{"compound": "monoclinic wolframite-type CuWO4", "space_group": "P2/c", "method": "LDA+SOC", "remark": "not the ground state", "DOS within ~0.4 eV of EF [states/eV per atom]": 0.326, "maximum site-projected spin moment [μ_B]": 0.499, "maximum on-site orbital magnetic moment (absolute value) [μ_B]": 0.045, "measured": "CuWO4 (P-1): ordered moment = 0.67 μB (for Cu)"}
{"compound": "GeSSe", "space_group": "Pmn21", "method": "rVV10", "DOS within ~0.4 eV of EF [states/eV per atom]": 0.324, "G_VRH [GPa]": 18.45, "VRH Young's modulus [GPa]": 47.77, "polycrystalline Poisson's ratio ν (Hill average)": 0.295}
{"compound": "tetragonal Pt1 Se1", "space_group": "P4_2/mmc", "method": "PBEsol", "DOS within ~0.4 eV of EF [states/eV per atom]": 0.300, "G_VRH [GPa]": 23.08, "VRH Young's modulus [GPa]": 65.07, "elastic stiffness coefficient c11 [GPa]": 164.2, "elastic stiffness coefficient c12 [GPa]": 56.87, "elastic stiffness coefficient c13 [GPa]": 114.8}
{"compound": "trigonal Pd1 Se1 Te1", "space_group": "P3m1", "method": "PBEsol", "DOS within ~0.4 eV of EF [states/eV per atom]": 0.445}